[GGA-PBEsol] KTe2Y in #166: V/N = 34.3 Å³/atom
[SevenNet-l3i5 (machine-learned potential)] ordered Hf0.5Zr0.25Ti0.25N in #119: wavenumber of the lowest-lying optical phonon at the Brillouin zone centre (negative if imaginary) = 125.1 cm⁻¹
[EAM (force field)] TaW7 in #229: wavenumber of the lowest-lying optical phonon at the Brillouin zone centre (negative if imaginary) = 118.5 cm⁻¹
[SCAN] KInSe2 in I4/mcm, on the lattice of TlInSe2: calculated minimum direct energy gap = 2.353 eV; vs measured: KInSe2 (C2/c): band gap 2.71 eV (film, UV/visible spectroscopy)
[PBE+D3(BJ)] hexagonal GaInO3 in #194, +1.6% [0001] uniaxial strain: calculated energy band gap = 1.24 eV; vs measured: unstrained GaInO3 (β-Ga2O3 type, C2/m): band gap 3.3 eV (approximate)
[PET-OMat-S (machine-learned potential)] Si2WZr in #187: E_f = -0.21 eV/atom
[r2SCAN+D3(BJ)] B3 AlP: calculated energy band gap = 1.92 eV; vs measured: band gap 2.45 eV (300 K, indirect absorption edge)
[GGA-PBE] antifluorite Rb2Te (remark: without LO-TO splitting): highest phonon wavenumber at q = 0 (without LO–TO splitting) = 77 cm⁻¹